HISS run on In3Al3NP5 (P3m1), at 3 GPa finished: volume = 20 A^3/atom
DFT (LDA) run on 3R-MoS2 (R3m) finished: volume = 17 A^3/atom; vs lab value: volume 17.68 Å³/atom (diffraction)
AM05 run on Sc2AgZn (Cmcm) finished: calculated VBM–CBM gap = 0.0 eV
DFT (LDA) run on Ta2Au (I4/mcm) finished: DOS within ~0.2 eV of E_F = 0.746 states/eV per atom
DFT-PBEsol run on tetragonal AuLiCuPSe4 (I-4), under uniaxial strain of +1.5% in the [001] direction, other dimensions fixed finished: E(ε) − E(0) = 0.919 meV per atom, uniaxial stress (tension positive) = 0.897 GPa
DFT-PBEsol run on tetragonal Cd2BeS2Te (I-4m2) finished: volume = 23 A^3/atom
DFT-r2SCAN run on cubic InN, +1.2% (001) biaxial strain finished: volume = 16 A^3/atom; vs lab value: unstrained InN (P63mc): volume 15.39 Å³/atom (diffraction)
DFT-r2SCAN run on orthorhombic Cu2SnS2Se (Cmc21) (remark: without LO-TO splitting) finished: highest phonon wavenumber at q = 0 (without LO–TO splitting) = 348 cm-1
DFT-PBEsol run on GaSb, +1.5% (110) biaxial strain finished: E(ε) − E(0) = 4.180 meV per atom, average in-plane stress (tensile positive) = 1.572 GPa
vdW-DF2 run on sudovikovite (PtSe2), +0.5% uniaxial strain parallel to [11-20] finished: wavenumber of the lowest-lying optical phonon at the Brillouin zone centre (negative if imaginary) = 136.8 cm-1
DFT-PBEsol run on Cd3HgS3Te (Pmm2) finished: G_VRH = 15.14 GPa, modulus of elasticity (Hill average) = 41.62 GPa, polycrystalline Poisson's ratio ν (Hill average) = 0.374, longitudinal sound velocity v_l (polycrystalline) = 3.585 km s⁻¹, polycrystalline shear wave velocity = 1.607 km s⁻¹, Debye temperature (elastic) = 180.0 K
DFT-PBEsol run on rhombohedral Zn3Sn (R-3m) finished: wavenumber of the lowest-lying optical phonon at the Brillouin zone centre (negative if imaginary) = 44.41 cm-1
r²SCAN+D3(BJ) run on monoclinic BiSb3STe5 (Pm), under uniaxial strain of +2.4% in the [001] direction, other dimensions fixed (remark: without LO-TO splitting) finished: highest phonon wavenumber at q = 0 (without LO–TO splitting) = 185 cm-1
EAM (force field) run on hexagonal Ti3Co2Ag3 (P-62m) finished: C44 = 42.88 GPa, polycrystalline Poisson's ratio ν (Hill average) = 0.356, longitudinal sound velocity v_l (polycrystalline) = 4.765 km s⁻¹, polycrystalline shear wave velocity = 2.255 km s⁻¹, Debye temperature (elastic) = 298.0 K
PET-OMAD-S (machine-learned potential) run on trigonal Ga3P2As (P3m1), -2.25% (0001) biaxial strain finished: volume = 20 A^3/atom
DFT-r2SCAN run on tetragonal LaMnFePb2 (I-4m2) (remark: not the ground state; without LO-TO splitting) finished: highest phonon wavenumber at q = 0 (without LO–TO splitting) = 178 cm-1
PET-OMat-S (machine-learned potential) run on SrZn2AlSi (Imm2) finished: volume = 20 A^3/atom
Stillinger-Weber (force field) run on monoclinic ordered Hg0.25Zn0.5Cd0.25S0.25Se0.75 (Cm), +1.5% (001) biaxial strain (remark: without LO-TO splitting) finished: highest phonon wavenumber at q = 0 (without LO–TO splitting) = 412 cm-1
DFT-PBEsol run on tetragonal WV2Cr (P4mm) finished: volume = 13 A^3/atom
DFT-PBEsol run on β-ZnMoO4, -1.5% (100) biaxial strain finished: E(ε) − E(0) = 3.617 meV per atom, average in-plane stress (tensile positive) = -3.600 GPa
DFT-r2SCAN run on orthorhombic LaY3Se6 (Fdd2) finished: harmonic average of the effective mass of holes over crystal directions = 0.628 m_e, highest Gamma-point phonon wavenumber of the calculated cell = 228.4 cm-1, formation energy referenced to the Fddd phases of La2Se3 and Y2Se3 = 19.32 meV per atom
SevenNet-0 (machine-learned potential) run on tetragonal Ag2Pd3Zn (P4/mmm) finished: compression modulus = 128 GPa
EAM (force field) run on trigonal Al3Co2 (P-3m1) finished: G_VRH = 64.78 GPa, modulus of elasticity (Hill average) = 168.8 GPa, C11 = 226.0 GPa, C12 = 105.7 GPa, C13 = 94.98 GPa, C33 = 244.2 GPa
DFT-HSE06 run on monoclinic Tl3InP2Bi2 (C2) finished: volume = 33 A^3/atom
DFT-r2SCAN run on orthorhombic Ga3As2Sb (Cmc21) finished: wavenumber of the lowest-lying optical phonon at the Brillouin zone centre (negative if imaginary) = 44.36 cm-1, Tr(κ_L)/3 at 300 K = 19.74 W m-1 K-1, κ_l,avg (300 K, no isotope scattering) = 20.10 W m-1 K-1
PBEsol+DMFT run on orthorhombic Mo3AlGa2Sb3 (Fmm2), under biaxial strain of -2.4% in the (100) plane, other dimensions fixed finished: max. long-lived d moment (PM state) = 0.051 Bohr magnetons, largest instantaneous d-electron local moment = 1.707 Bohr magnetons, quasiparticle mass enhancement = 1.081
DFT-PBEsol run on LiMgInO3 (Imm2) finished: E_f = -2.1 eV per atom
WC run on rhombohedral CsSnBr3 (R-3c) (remark: doubtful: it includes the strain energy of another functional's geometry) finished: E_f = -1.3 eV per atom
r²SCAN+SOC run on trigonal Ga2AlPSb2 (P3m1) (remark: doubtful: it includes the strain energy of another functional's geometry) finished: E_f = -0.3 eV per atom
r²SCAN+D3(BJ) run on AuSeO3 (P-1) finished: G_VRH = 12.46 GPa, modulus of elasticity (Hill average) = 32.19 GPa, polycrystalline Poisson's ratio ν (Hill average) = 0.292
DFT-HSE06 run on cubic CrAl4 (Im-3m) finished: calculated VBM–CBM gap = 0.3 eV
DFT-r2SCAN run on cubic Ti2C finished: intrinsic resistivity at 300 K = 28 μΩ·cm